rev-vdW-DF2 predicts that a (0001)-oriented Cd3Sc surface (P63/mmc) (7.2 Å film) (remark: doubtful) has a N(E) within ~0.2 eV of E_F of 0.543 states/eV per atom.
DFT (PBEsol) predicts that a neutral Ta-on-Mo antisite in a sheet of TaMoS4 (36-atom cell) has a workfunction of 5.96 eV.
DFT (PBE) predicts that a (11-20)-oriented CuPt-type GaInP2 surface (8.0 Å film) has an IP of 5.33 eV.
HSEsol gives a C-on-N substitution (site 4 of 6) in Al4GaInN6 (P3m1) (1 in 18) a computed max. energy gap near E_F of 2.013 eV, a computed HOMO-LUMO gap of 0.000 eV, a net spin magnetic moment per cell of 0.997 Bohr magnetons and a largest atomic spin magnetic moment of 0.283 Bohr magnetons.
PBE+D3(BJ) predicts that a Bi-on-Se substitution (site 2 of 4) in W3TaSe8 (Pmm2) (6.25% Bi) has a lattice constant a of 3.274 Å, a lattice constant b of 13.18 Å, a c of 5.712 Å, an average distance from the dopant site to its 3 nearest neighbors of 2.969 Å and a change in average atomic volume of 2.185 %.
DFT (PBEsol) gives a 2D form of NbTaSe2S2I4 a computed bandgap energy of 1.35 eV.
DFT-LDA gives NbLi4KO5 (P-1) a mean atomic volume of 10.2 Å^3/atom.
SevenNet-0 (machine-learned potential) gives a neutral missing Si atom (next to 1 Ge and 3 Si) in GeSi3 (R3m) (28-atom cell, Ge-rich) a defect formation enthalpy ΔH_f of 2.12 eV.
DFT (PBEsol) predicts that a (100)-oriented AgCuRu surface (I4mm) (5.2 Å film) has a surface energy per unit area of 1.64 J m⁻².
HSE06 hybrid DFT predicts that a (11-20)-oriented BiNaS2 surface (R-3m) (8.1 Å film) has a CBM depth below vacuum of 2.76 eV.
DFT (PBE) predicts that Pt2Si3 (P63/mmc) has a mean atomic volume of 16.3 Å^3/atom.
DFT (PBEsol) predicts that a (110)-oriented zinc-blende SiGe surface (9.8 Å film, hydrogen-capped) has an IP of 4.47 eV.
r²SCAN+D3(BJ) predicts that Sn3Ti2Se10 (C2/m) has a formation energy from the elements of -0.73 eV/atom.
Experiment gives In (I4/mmm) a mean surface energy of 0.63 J/m² (generally measured just below the melting point). PET-MAD-S 1.6 (machine-learned potential) gives a (001)-oriented bcc In surface (11.5 Å film) a surface energy per unit area of 0.47 J m⁻².
DFT (PBEsol) gives KGa3 (Fm-3m) (remark: doubtful) a N(E) within ~0.4 eV of E_F of 0.287 states/eV per atom.
PET-OMat-S (machine-learned potential) gives Al6MoTi (C2/m) a Hill shear modulus of 88.72 GPa and a VRH Young's modulus of 213.8 GPa.
DFT (PBE) predicts that a 2D form of Sn4TiS10 has a CBM depth below vacuum of 5.79 eV.
MACE-MPA-0 (machine-learned potential) gives an In-on-Cd substitution (next to 4 Te) in Cd2Mg2STe3 (Pmm2) (1 in 8) an energy of substitution of 0.49 eV.
DFT (PBEsol) gives Bi3Pt2Sb (R-3) a mean atomic volume of 24.6 Å^3/atom.
WC predicts that MoVTaTiSi8 (Pmm2) has a N(E) within ~0.4 eV of E_F of 0.479 states/eV per atom.
As measured, TaC (phase not stated) has a mean surface energy of 1.29 J/m² (1373 K). CHGNet 0.3.0 (machine-learned potential) predicts that a (001)-oriented B1 TaC surface (6.7 Å film) has a surface energy per unit area of 0.66 J m⁻².
Experimentally, undoped MoWS4 (alloy, P63/mmc) has a band gap of 1.4 eV (photoluminescence at ambient conditions). GFN1-xTB (tight binding) gives a vanadium-on-Mo substitution in MoWS4 (P-3m1) (1 in 8) a computed max. energy gap near E_F of 0.450 eV and a computed HOMO-LUMO gap of 0.000 eV.
DFT (PBE) predicts that Zn5Cd3S8 (Pm) has a computed bandgap energy of 1.74 eV.
PBE+D3(BJ) predicts that SnTiS4 (P2/m) has a N(E) within ~0.4 eV of E_F of 0.198 states/eV per atom.